First-principles data

Calculations on NbVF6 [I4/mmm] (+0.5% uniaxial strain along [110]) with r2SCAN yield a net spin moment of 0.00 μB per atom.
With HSE06, we obtain for cobalt hexafluorozirconate (CoZrF6) [R-3, No. 148] (3 GPa) a net spin moment of 0.38 μB per atom.
With HSE06, we obtain for Ba2ScFeO6 [Fm-3m] (remark: not the ground state) a net spin moment of 0.30 μB per atom.
Calculations on TaNb2Co2Mo [Cmmm] (on the lattice of TaNb2W2Mo) with PBEsol yield a net spin moment of 0.37 μB per atom.
Calculations on Al2NiCo5 [I4/mmm, No. 139] with optB88-vdW yield a net spin moment of 0.82 μB per atom.
With PBEsol, we obtain for InCoFeV [F-43m, No. 216] (remark: not the ground state) a net spin moment of 0.26 μB per atom.
With PBEsol, we obtain for V2YDyO8 [I-4m2, No. 119] a net spin moment of 0.42 μB per atom.
Calculations on ordered Co4Sn0.5Ge0.5 [C2/m, No. 12] with rVV10 yield a net spin moment of 1.01 μB per atom.
Calculations on MnBaSi [P4/nmm, No. 129] with rSCAN yield a net spin moment of 1.23 μB per atom.
With WC, we obtain for D022-GaMn3 [I4/mmm, No. 139] (+2% strain along [001], no Poisson relaxation) a net spin moment of 0.46 μB per atom. In the lab, unstrained GaMn3 (D0_22, I4/mmm) shows a saturation moment per atom of 0.1 μB.
Calculations on Pd4Mn4Ge [I4/mmm, No. 139] with PBEsol+SOC (remark: not the ground state) yield a net spin moment of 1.80 μB per atom.
Calculations on MnSr2O2Cl2 [I4/mmm, No. 139] with r2SCAN+rVV10 yield a net spin moment of 0.71 μB per atom.
With LDA, we obtain for AlV6Ge [Pm-3, No. 200] (remark: doubtful) a net spin moment of 0.00 μB per atom.
With AM05+U, we obtain for CuGdOSe [P4/nmm, No. 129] a net spin moment of 1.75 μB per atom.
Calculations on NiAu [P4/nmm] with LDA yield a net spin moment of 0.21 μB per atom.
With rVV10, we obtain for DyGeTe3 [P-31m, No. 162] a net spin moment of 0.98 μB per atom.
Calculations on OsHBr6 [C2/m, No. 12] (2 GPa) with r2SCAN+D3(BJ) yield a net spin moment of 0.00 μB per atom.
Calculations on ruthenium monosilicide (RuSi) [P4/nmm, No. 129] (in the unit cell of PtSi) with r2SCAN yield a net spin moment of 0.35 μB per atom.
With rMS-RPBEl, we obtain for Mn2VO4 [C2/m] (remark: not the ground state) a net spin moment of 1.57 μB per atom.
Calculations on FeNi2Ag [R-3m] with r2SCAN yield a net spin moment of 1.11 μB per atom.
Calculations on VSrO2 [C2/m, No. 12] with vdW-DF-C09 yield a net spin moment of 0.00 μB per atom.
With LDA+U, we obtain for SnVAsO6 [P312] (remark: not the ground state) a net spin moment of 0.22 μB per atom.
With AM05, we obtain for Heusler GaCo2Hf (-3% uniaxial strain parallel to [111]) a net spin moment of 0.23 μB per atom. In the lab, unstrained GaCo2Hf (Fm-3m) shows a saturation moment per atom of 0.15 μB.
With PBEsol+SOC, we obtain for Co2TaTiGe2 [P4mm, No. 99] (in the unit cell of TiTaV2Ge2) a net spin moment of 0.19 μB per atom.